## Ca2MnVO6 in P4/mmm
PBEsol results
volume per atom: 10 Å^3/atom

## Al3Ta3N8 in #6
MACE-MPA-0 (machine-learned potential) results
volume per atom: 13 Å^3/atom

## KIn2CP in #99, -0.75% biaxial strain in the (110) plane
MACE-MPA-0 (machine-learned potential) results
volume per atom: 27 Å^3/atom

## MnSe (manganese monoselenide) in #194, +0.5% uniaxial strain along [0001]
PBEsol results
volume per atom: 18 Å^3/atom
experiment: unstrained MnSe (P63mc): volume 24.70 Å³/atom (diffraction)

## Ge3SiC2 in #156, at 1 GPa
rVV10 results
volume per atom: 16 Å^3/atom

## BaCaHf2O6 in #123
r2SCAN results
volume per atom: 14 Å^3/atom

## CoAgAl2 in #123, no spin
LDA results
volume per atom: 13 Å^3/atom

## ZrHfO4 in #115
PBE results
volume per atom: 11 Å^3/atom

## W2NCl8 in #2, +2% biaxial strain in the (001) plane
rev-vdW-DF2 results
volume per atom: 25 Å^3/atom

## MoTa2VO8 in #8, +0.5% biaxial strain in the (001) plane
PET-OMat-S (machine-learned potential) results
volume per atom: 14 Å^3/atom

## WO3 in Pm-3m
rev-vdW-DF2 results
volume per atom: 14 Å^3/atom
experiment: WO3 (P21/c): volume 13.22 Å³/atom (diffraction)

## AgCuS in P4/nmm, +1.2% biaxial strain in the (100) plane
PBEsol results
volume per atom: 15 Å^3/atom
experiment: unstrained AgCuS (Pmc21): volume 17.63 Å³/atom (120 K, diffraction)